rhombohedral Sr2Pt3Zn [R-3m, no. 166] by PET-MAD-S 1.6 (machine-learned potential) -> atomic volume 19.9 Å^3/atom
tetragonal Fr2GeCl4 [I4/mmm, no. 139] by MS0 -> atomic volume 35.4 Å^3/atom
tetragonal Hf2NbAg [P4/mmm, no. 123] by PET-MAD-S 1.6 (machine-learned potential) -> atomic volume 19.8 Å^3/atom
monoclinic ordered Sc0.5In0.25Al0.25N [P2/m, no. 10] by DFT-LDA -> atomic volume 10.6 Å^3/atom
tetragonal ordered TiTaSe0.75S0.25 [I4mm, no. 107] by r2SCAN+D3(BJ) -> atomic volume 17.8 Å^3/atom
KZnSH [R-3m] by r2SCAN meta-GGA -> atomic volume 19.5 Å^3/atom
PdPtAuCu2 [Cm] by PET-OMat-S (machine-learned potential) -> atomic volume 14.6 Å^3/atom
tetragonal KNbO3 by TPSSh -> atomic volume 13.0 Å^3/atom; vs experimental value: volume = 12.98 Å³/atom (diffraction)
monoclinic Li2AcAlSe3S [Cm, no. 8] by HSE06 hybrid DFT -> atomic volume 23.0 Å^3/atom
orthorhombic CaPb2Te3 [Immm, no. 71] by DFT (PBEsol) -> atomic volume 32.9 Å^3/atom
SrIr3Ga2 [P6/mmm] by SCAN -> atomic volume 17.1 Å^3/atom
rock-salt TiC, +1.5% [001] uniaxial strain by DFT (PBEsol) -> atomic volume 10.0 Å^3/atom; vs experimental value: unstrained TiC (Fm-3m): volume = 10.13 Å³/atom (diffraction)
monoclinic NaAgGa2S2Te2 [C2, no. 5] by MACE-MPA-0+D3(BJ) (machine-learned potential) -> atomic volume 25.4 Å^3/atom
Ta3RuCN3 [Pm] by r2SCAN meta-GGA -> atomic volume 10.9 Å^3/atom
tetragonal Zr3Sc3Ru2Pt4 [I4/mmm, no. 139] by r2SCAN+D3(BJ)+SOC -> atomic volume 17.5 Å^3/atom
rhombohedral GaS [R3m, no. 160] by DFT-LDA -> atomic volume 20.7 Å^3/atom; vs experimental value: GaS (P63/mmc): volume = 21.57 Å³/atom (diffraction)